Calculated properties

At the r2SCAN level, K$_{2}$UTiS$_{6}$ (space group Cm) shows a K 3p electron count per atom (filled states) of 6.0, an occupied K 3p band centre relative to the VBM of -13.29 eV, a U 6d electron count per atom (filled states) of 3.0, a U 5f electron count per atom (filled states) of 2.8, an occupied U 5f band centre relative to the VBM of -1.82 eV and a Ti 3d electron count per atom (filled states) of 2.6.
According to r2SCAN+U+rVV10, KCaTiBr6 (space group C2/c) has a convex hull distance ΔE$_{hull}$ of 28 meV/atom and a mass density of 3.37 g/cm^3.
At the r2SCAN level, Fe$_{3}$GeC (space group Cmcm) shows a Fe 3d electron count per atom (filled states) of 6.7, an occupied Fe 3d band center relative to the Fermi level of -2.89 eV, a Ge 4s electron count per atom (filled states) of 1.4, an occupied Ge 4s band center relative to the Fermi level of -10.07 eV, a Ge 4p electron count per atom (filled states) of 3.1 and an occupied Ge 4p band center relative to the Fermi level of -4.58 eV.
According to r2SCAN+rVV10, Rb$_{2}$ScGaBr$_{6}$ (space group R$\bar{3}$) has a calculated E$_{g}$ (direct) of 2.59 eV.
At the r2SCAN+rVV10 level, BeAsBr (space group Cmcm) shows a V$_{zz}$ at the Be nucleus of -0.36 ×10²¹ V/m², a η$_{Q}$(Be) of 0.54, an abs(C$_{Q}$) for Be of 0.455 MHz, a highest ν$_{NQR}$(Be) of 0.238 MHz, a V$_{zz}$ at the As nucleus of -29.3 ×10²¹ V/m² and a η$_{Q}$(As) of 0.45.
At the r2SCAN+U level, Ca2MnRhO6 (space group C2/m) shows a bare plasma frequency ω$_{pl}$ of 1.76 eV, an rms band velocity at the Fermi level of 1.82 ×10⁵ m/s, a product of resistivity and mean free path of 31.5 ×10⁻¹⁶ Ω m², a ħω_p,min of 1.59 eV, a maximum Drude plasma frequency of 1.91 eV and a ρλ product along the best axis of 29.7 ×10⁻¹⁶ Ω m².
At the r2SCAN level, TiMnPt2Ga2 (space group P-3m1) (remark: metallic, and in good metals electrons carry most of the heat) shows a bulk/shear modulus ratio of 2.81, a longitudinal wave speed c$_{L}$ of 4.47 km/s, a transverse speed of sound of 2.19 km/s, an average sound speed v$_{avg}$ of 2.46 km/s, a θ$_{D}$ of 297 K and a glass limit of κ$_{lat}$ of 0.81 W/(m K).
At the r2SCAN level, TlBi$_{3}$V$_{2}$O$_{10}$ (space group P1) shows a convex hull distance ΔE$_{hull}$ of 6 meV/atom, a cohesive energy E$_{c}$ of 4.79 eV per atom, a mass density of 7.00 g/cm^3 and a formation energy E$_{f}$ calculated with spin–orbit coupling (SOC) of -1.770 eV per atom.
According to r2SCAN+SOC, CeOF$_{2}$ (space group P4/mmm) has a SOC-corrected r2SCAN band gap of 1.79 eV.
According to r2SCAN+rVV10, C36H34CoN2O6 (space group P-1) has a 45 component of the elastic stiffness tensor in Voigt notation of 5.9 GPa, a 46 component of the elastic stiffness tensor in Voigt notation of -2.2 GPa and a 56 component of the elastic stiffness tensor in Voigt notation of -1.6 GPa.
At the r2SCAN+rVV10 shifted to the HSE06 gap level, K$_{6}$CaCl$_{8}$ (space group Fm$\bar{3}$m) shows a static index of refraction (electronic only) of 1.53, an optical dielectric constant of 2.36, a refractive index at 589 nm of 1.55, an Abbe no. of 50, a photon energy at which the direct absorption coefficient reaches 1 μm⁻¹ of 6.70 eV and a calculated absorption onset energy minus bandgap of 0.01 eV.
At the r2SCAN+rVV10 level, Rb3Ag2PdBr9 (space group P-3m1) shows an unscreened Drude plasma frequency ħω_p of 1.71 eV, a ħω of the lowest plasmon of 2.37 eV, a transparency window width above the plasmon energy of 0.00 eV, a quasi-static Q$_{LSPR}$ (−ε$_{1}$/ε$_{2}$) at 633 nm of 0.42, a solar absorptivity of the opaque material of 63 % and a T$_{lum}$ (film thickness 10 nm) of 80 %.
At the r2SCAN level, La$_{2}$PdO$_{4}$ (space group P4/ncc) shows a shortest Pd–O distance of 2.05 angstrom and a shortest La–O distance of 2.42 angstrom.
According to r2SCAN+rVV10, TlGdSe$_{4}$ (space group P4/nbm) has an in-plane (ab) hole effective mass of 0.34 mₑ.
As measured, CsNO3 (P31) has a volume of 18.00 Å³/atom (diffraction). According to r2SCAN, trigonal CsNO$_{3}$ has a cell volume per atom of 17.6 Å³ per atom.
According to r2SCAN+rVV10, Ba$_{6}$SeS$_{3}$Br$_{2}$ (space group C2/m) has a bare plasma frequency ω$_{pl}$ of 3.22 eV, an rms band velocity at the Fermi level of 6.33 ×10⁵ m/s, a product of resistivity and mean free path of 30.7 ×10⁻¹⁶ Ω m², a ħω_p,min of 3.05 eV, a maximum Drude plasma frequency of 3.36 eV and a ρλ product along the best axis of 28.6 ×10⁻¹⁶ Ω m².
At the r2SCAN level, HfRh4Zn2Ga (space group P4/mmm) shows an ε$_{2}$^inter(3 eV) of 17 and an ε$_{2}$^inter(5 eV) of 8.4.
According to r2SCAN, CaMg$_{5}$Pd$_{2}$ (space group Immm) has a mean Bader charge on calcium atoms of 1.40 e, a mean Bader charge on magnesium atoms of 1.18 e and a mean Bader charge on palladium atoms of -3.64 e.
At the r2SCAN level, ZnGeAs$_{2}$ (space group R3m) shows a mean atoms-in-molecules (AIM) basin volume for Zn of 15.6 Å3, a mean atoms-in-molecules (AIM) basin volume for Ge of 20.3 Å3 and a mean atoms-in-molecules (AIM) basin volume for As of 27.6 Å3.
As measured, CdSnAs2 (I-42d) has an electron mass of 0.02 m_e (chalcopyrite, magnetic susceptibility) and a hole mass of 0.1 m_e (single crystal, approximate value, galvanomagnetic measurements). At the HSE06+SOC level, chalcopyrite CdSnAs$_{2}$ shows a smallest principal electron effective mass of 0.024 mₑ, an electron effective mass along the heaviest direction of 0.031 mₑ, an electron DOS effective mass of 0.024 mₑ, an electron effective density of states (Nc) at 300 K of 9.1e+16 cm^-3, a hole effective mass of 0.34 mₑ and a minimum hole effective mass over all directions of 0.24 mₑ.
At the r2SCAN level, Y2MgPd3 (space group P-3m1) shows a λ at the reflectance dip of 410 nm and a reflectance at the dip minimum of 28 %.
According to r2SCAN+rVV10, Zn(NH$_{3}$)$_{2}$Cl (space group C2/c) has a Zn 3d partial density of states at the Fermi level per eV per Zn atom of 0.006, a N 2p partial density of states at the Fermi level per eV per N atom of 0.022, a H 1s partial density of states at the Fermi level per eV per H atom of 0.00 and a Cl 3p partial density of states at the Fermi level per eV per Cl atom of 0.006.
According to HSE06, SrRhAsF (space group P4/nmm) has a largest sphere-integrated Rh moment magnitude of 0.33 Bohr magnetons.
At the r2SCAN level, Ti$_{2}$Ni$_{2}$Cu$_{2}$InGa (space group P$\bar{4}$m2) shows a shortest Cu–Ga distance of 2.54 angstrom, a shortest Ti–Cu distance of 2.54 angstrom, a shortest Ti–Ni distance of 2.54 angstrom and a shortest Ni–In distance of 2.67 angstrom.